Computed values

| Crystal | Space group | System | Theory | Remark | Result | lab value |
|---|---|---|---|---|---|---|
| Co<sub>3</sub>Zn | P-6m2 | (11-20) surface, d<sub>slab</sub> = 7.5 Å | PET-OMat-S (machine-learned potential) | - | E<sub>surf</sub> 1.98 J m-2 | - |
| Sc6RuCo | I4/mmm | - | DFT-PBEsol | - | density of states within about 0.2 eV of the Fermi energy 1.326 states/eV per atom; spin polarization near the Fermi level 7.08 %; G<sub>H</sub> 28.80 GPa; Hill-averaged Young's modulus 76.53 GPa; c<sub>11</sub> 109.5 GPa; c<sub>12</sub> 75.01 GPa | - |
| CdZn<sub>7</sub>O<sub>8</sub> | Pmm2 | neutral Zn vacancy (VZn) (site 4 of 4), 32-atom cell, chemical potentials of the pure elements | hybrid DFT (HSE06) | doubtful: it includes the strain energy of another functional's geometry | energy of formation 7.01 eV | - |
| PdSn<sub>4</sub> | P4/nbm | (101) surface, d<sub>slab</sub> = 8.5 Å | DFT (r2SCAN) | - | calculated VBM–CBM gap 0.00 eV | - |
| AgCuAl<sub>6</sub> | Fm-3m | Pt on the Cu site (PtCu), 1 out of 4 | DFT (r2SCAN) | doubtful | density of states within about 0.4 eV of the Fermi energy 0.366 states/eV per atom | - |
| hexagonal perovskite Ba<sub>5</sub>Ta<sub>4</sub>O<sub>15</sub> | - | - | DD-PBE0 | - | calculated VBM–CBM gap 4.83 eV | band gap 3.98 eV (powder, UV-vis diffuse reflectance) |
| PbRuO<sub>3</sub> | P2<sub>1</sub>/m | - | HSE06+D3 | - | a-axis length 6.614 Å; cell length b 3.146 Å; cell length c 6.597 Å; mass density 9.010 g/cm³; mean nearest-neighbor separation 2.033 Å; β angle of the conventional unit cell 106.9 degrees | - |
| CsCaI3 | R-3c | Cl substituting for I, 1 in 18 | GW (G₀W₀@PBEsol) | doubtful: the cells may differ in a second way, such as a distortion that only some of them made, so their differences needn't come from the stated change | calculated largest energy gap near the Fermi level 5.829 eV; calculated E<sub>LUMO</sub> − E<sub>HOMO</sub> 5.829 eV | - |
| AmP (americium phosphide) | Fm-3m | neutral P-on-Am antisite defect (PAm), 32-atom supercell | DFT-PBEsol | - | density of states within about 0.4 eV of the Fermi energy 1.842 states/eV per atom; spin polarization near the Fermi level 96.23 %; M<sub>tot</sub> per cell 89.95 μ_B; largest local spin magnetic moment μ<sub>spin</sub> 5.774 μ_B | - |
| Cd<sub>4</sub>ZnSe<sub>4</sub>S | P1 | - | DFT-PBEsol | - | formation energy per atom -0.59 eV/atom | - |
| Ga2PSb | C2/m | (010) surface, 3.7 Å film | DFT (LDA) | - | electron work function 5.05 eV | - |
| Ti<sub>4</sub>C<sub>2</sub>SSe | P-6m2 | - | PET-OMat-S (machine-learned potential) | - | bulk modulus B<sub>0</sub> 169 GPa | - |
| Hf<sub>2</sub>Zn | I4/mmm | (100) surface, d<sub>slab</sub> = 11.2 Å | r²SCAN+SOC | - | density of states within about 0.2 eV of the Fermi energy 0.916 states/eV per atom | - |
| MgRh<sub>2</sub>In | P4/mmm | neutral In-on-Mg antisite defect (InMg), 32-atom supercell | hybrid DFT (HSE06) | - | density of states within about 0.4 eV of the Fermi energy 0.251 states/eV per atom | - |
| Ta<sub>2</sub>WMoC<sub>4</sub> | P3m1 | (11-20) surface, d<sub>slab</sub> = 5.9 Å | DFT-PBEsol | - | electron work function 4.29 eV | - |
| tetragonal Ge2 Nd1 Ru2 | I4/mmm | - | TASK | - | density of states within about 0.2 eV of the Fermi energy 0.399 states/eV per atom | - |
| GeSi3 | Cmme | - | HSE12 | - | calculated VBM–CBM gap 0.90 eV | - |
| Cr<sub>5</sub>Ir | P4/mmm | Ni on the Ir site (NiIr), 1 out of 4 | r²SCAN+rVV10 | doubtful | density of states within about 0.4 eV of the Fermi energy 0.545 states/eV per atom; spin polarization near the Fermi level 70.55 %; M<sub>tot</sub> per cell 13.14 μ_B; largest local spin magnetic moment μ<sub>spin</sub> 2.681 μ_B | - |
| HgSb<sub>2</sub>S<sub>2</sub>Cl<sub>2</sub> | C2/m | - | DFT (r2SCAN) | - | electron effective mass m* 0.26 mₑ | - |
| SnSi15 | Cm | neutral Sn-on-Si antisite (site 4 of 15), 48-atom cell, Sn-rich | DFT-PBEsol | - | energy of formation 0.51 eV | - |
| SrP<sub>2</sub> | P2<sub>1</sub>/c | - | hybrid DFT (HSE06) | - | calculated largest energy gap near the Fermi level 1.447 eV; calculated E<sub>LUMO</sub> − E<sub>HOMO</sub> 1.447 eV | band gap 1.3 eV (UV-vis spectroscopy) |
| HfGeN<sub>2</sub>O | Cc | - | DFT-PBEsol | - | total (electronic + ionic) dielectric constant 7.5 | - |
| CaPbSn2O6 | Amm2 | Sc substituting for Ca, 25% Sc | hybrid DFT (HSE06) | - | calculated largest energy gap near the Fermi level 2.965 eV; calculated E<sub>LUMO</sub> − E<sub>HOMO</sub> 0.000 eV | - |
| Y<sub>3</sub>NiCu<sub>2</sub>Al<sub>3</sub> | P31m | neutral Cu self-interstitial (Cu<sub>i</sub>), 27-atom supercell | r²SCAN+SOC | - | density of states within about 0.4 eV of the Fermi energy 0.584 states/eV per atom | - |
| Ti<sub>3</sub>Co<sub>4</sub>Ge<sub>4</sub> | Immm | - | DFT (r2SCAN) | - | calculated VBM–CBM gap 0.00 eV | - |
| PbPdO<sub>2</sub> (lead palladium oxide) | Imma | neutral O vacancy (VO), 32-atom supercell | DFT (r2SCAN) | doubtful: the average over energy may be far from the value at the Fermi level itself, and can even change the other way | density of states within about 0.4 eV of the Fermi energy 0.097 states/eV per atom | - |
| TaP (tantalum phosphide) | I4<sub>1</sub>md | N on the P site (NP), 1 out of 18 | hybrid DFT (HSE06) | doubtful: it includes the strain energy of another functional's geometry | ΔE<sub>sub</sub> 1.63 eV | - |
| chalcopyrite zinc germanium arsenide | - | Na on the Zn site (NaZn), 1 out of 8 | PET-OMat-S (machine-learned potential) | - | ΔE<sub>sub</sub> 1.14 eV | - |
| GaAlAsSb | Pmc21 | (110) surface, 14.4 Å film | hybrid DFT (HSE06) | - | ionisation energy 5.23 eV | - |
| hR24-tungsten triboride | - | (10-10) surface, d<sub>slab</sub> = 7.5 Å | WC | doubtful: it includes the strain energy of another functional's geometry | E<sub>surf</sub> 3.82 J m-2 | - |
| BaMn2Sn2 | I4/mmm | neutral Sn vacancy, 25-atom cell | DFT-PBEsol | - | density of states within about 0.4 eV of the Fermi energy 0.639 states/eV per atom; M<sub>tot</sub> per cell 0.031 μ_B; largest local spin magnetic moment μ<sub>spin</sub> 3.555 μ_B; spin polarization near the Fermi level -4.81 % | - |
| Ti<sub>2</sub>TaC<sub>2</sub>N | P-3m1 | (10-10) surface, d<sub>slab</sub> = 5.3 Å | N12 | doubtful: it includes the strain energy of another functional's geometry | E<sub>surf</sub> 3.60 J m-2 | - |